With r²SCAN, we obtain for cubic V<sub>3</sub>CrRu<sub>4</sub> (space group #229) a magnetization M of 0.56 μB per atom. Calculations on orthorhombic Co<sub>4</sub>GaAlSn<sub>2</sub> (space group #47) with LDA yield a magnetization M of 0.32 μB per atom. With PBEsol+SOC, we obtain for tetragonal Pd<sub>2</sub>NiGa (space group #123) a magnetization M of 0.13 μB per atom. Calculations on tetragonal Co<sub>2</sub>FeGa (space group #123) with r²SCAN+SOC yield a magnetization M of 1.28 μB per atom. In the lab, Co2FeGa (Fm-3m) shows a saturation moment per atom of 1.29 μB. With revPBE0, we obtain for monoclinic Li<sub>2</sub>CrOF<sub>5</sub> (space group #8) a magnetization M of 0.11 μB per atom. Calculations on hexagonal CsNdS<sub>2</sub> (space group #194) (under biaxial strain of +3% in the (0001) plane) with PBEsol+SOC yield a magnetization M of 0.74 μB per atom. Calculations on tetragonal PbVO<sub>2</sub>H (space group #123) with r²SCAN (remark: not the ground state) yield a magnetization M of 0.40 μB per atom. Calculations on CoCrF6 (space group R-3) (on the lattice of CoWF6) with PBEsol yield a magnetization M of 0.72 μB per atom. With WC, we obtain for rhombohedral MnHgSe<sub>2</sub> (space group #166) a magnetization M of 0.66 μB per atom. Calculations on tetragonal RuTiAl (space group #107) with PBEsol (remark: doubtful: it relaxed to a cell whose proportions differ from the given one's by over 8%) yield a magnetization M of 0.21 μB per atom. With r²SCAN+SOC, we obtain for tetragonal LuMnNO (space group #123) (remark: not the ground state) a magnetization M of 1.23 μB per atom. With TM, we obtain for Fe2Ni2Al (space group R-3m) a magnetization M of 1.17 μB per atom. With LDA, we obtain for rhombohedral GeVTe<sub>3</sub> (space group #148) a magnetization M of 0.40 μB per atom. Calculations on orthorhombic Lu<sub>2</sub>Mn<sub>3</sub>NiSn<sub>4</sub> (space group #21) (fixed Lu<sub>2</sub>Mn<sub>3</sub>NiGe<sub>4</sub> cell) with r²SCAN (remark: doubtful: a control may not isolate what it is meant to, or may not be quite as described) yield a magnetization M of 0.71 μB per atom. Calculations on trigonal TiWCrC<sub>3</sub> (space group #156) with optB88-vdW yield a magnetization M of 0.32 μB per atom. Calculations on rhombohedral Zr<sub>2</sub>VFe<sub>3</sub> (space group #166) (under 12 GPa) with r²SCAN (remark: doubtful) yield a magnetization M of 0.59 μB per atom. Calculations on hexagonal Ni<sub>3</sub>In (space group #194) with r²SCAN-L yield a magnetization M of 0.17 μB per atom. With HSE03, we obtain for tetragonal Pb<sub>2</sub>FeO<sub>2</sub>F<sub>2</sub> (space group #139) a magnetization M of 0.57 μB per atom. With optB88-vdW, we obtain for tetragonal Co<sub>2</sub>B (space group #140) (under biaxial strain of +1.6% in the (001) plane) a magnetization M of 0.60 μB per atom. As measured, unstrained Co2B (I4/mcm) has a saturation moment per atom of 0.5222 μB (single crystal, easy-axis spontaneous magnetization from Arrott-Belov plots). With HSE06, we obtain for rhombohedral Sc<sub>2</sub>Ti<sub>3</sub>Ir (space group #166) a magnetization M of 0.79 μB per atom. With PBEsol, we obtain for tetragonal MoFe<sub>3</sub> (space group #139) (remark: doubtful) a magnetization M of 0.21 μB per atom. Calculations on orthorhombic Pr<sub>2</sub>Zn<sub>2</sub>Al<sub>4</sub>SiGe (space group #38) with PBEsol+SOC yield a magnetization M of 0.46 μB per atom. Calculations on orthorhombic PtNi<sub>5</sub> (space group #65) (fixed CoNi<sub>5</sub> cell) with r²SCAN yield a magnetization M of 0.67 μB per atom. With r²SCAN+rVV10, we obtain for Pt4VMnHf2 (space group Cmmm) (constrained to the Mo2MnVPt4 lattice) a magnetization M of 0.69 μB per atom.